First-principles data

crystal  symmetry  case  functional  average volume per atom [A^3/atom]  experiment
Ir₅Sn₇  No. 107  -1.5% biaxial strain parallel to (001)  GGA-PBE  20.1  -
cubic perovskite BaNbO3  Pm-3m  -  LDA  13.6  volume = 13.18 Å³/atom (diffraction)